crystal	symmetry	system	theory	remark	result	measured
Al8 Ca1 Eu1	Cmmm	-	PBE	doubtful	D(E) averaged from about 0.2 eV below to about 0.2 eV above E$_{F}$ 0.347 states/eV per atom; near-E$_{F}$ spin polarization 17.00 %	-
Li1 Pd1 Pt6	P4/mmm	under uniaxial strain of -3% in the [001] direction	vdW-DF-cx	-	D(E) averaged from about 0.2 eV below to about 0.2 eV above E$_{F}$ 1.055 states/eV per atom	-
In3AlN2P2	P3m1	-	PBEsol	-	D(E) averaged from about 0.2 eV below to about 0.2 eV above E$_{F}$ 0.141 states/eV per atom	-
Ge3 V1	Pm-3n	uniaxially strained by +2.4% along [111], zero transverse strain	PBEsol	-	D(E) averaged from about 0.2 eV below to about 0.2 eV above E$_{F}$ 0.584 states/eV per atom; near-E$_{F}$ spin polarization -31.47 %; maximum spin magnetic moment on a single atom 1.456 Bohr magnetons; strain energy E$_{s}$ 2.388 meV atom⁻¹; axial stress under uniaxial loading (tensile positive) 2.342 GPa	-
Fe3 Hg1 Ni4	Pmmm	-	WC	-	D(E) averaged from about 0.2 eV below to about 0.2 eV above E$_{F}$ 0.812 states/eV per atom; near-E$_{F}$ spin polarization -54.95 %; maximum spin magnetic moment on a single atom 2.785 Bohr magnetons	-
Se4 Sn3 Te2	P-3m1	(0001) in-plane biaxial strain of -1%	PBE+D3(BJ)	doubtful: the k-mesh, or the interpolation on it, may be too coarse	D(E) averaged from about 0.2 eV below to about 0.2 eV above E$_{F}$ 0.269 states/eV per atom	-
Fe1 O6 Pb2 Ta1	Pmm2	+2% biaxial strain parallel to (010), zero out-of-plane strain	PBEsol	not the ground state	D(E) averaged from about 0.2 eV below to about 0.2 eV above E$_{F}$ 0.175 states/eV per atom; near-E$_{F}$ spin polarization -52.62 %; maximum spin magnetic moment on a single atom 3.632 Bohr magnetons	unstrained Fe1 O6 Pb2 Ta1 (alloy, R3m): ordered moment = 3.08 μB (for Fe, 10 K, neutron powder diffraction)
ZrNiSi4	R-3m	on the lattice of TiNiSi4	PBE	-	D(E) averaged from about 0.2 eV below to about 0.2 eV above E$_{F}$ 0.255 states/eV per atom	-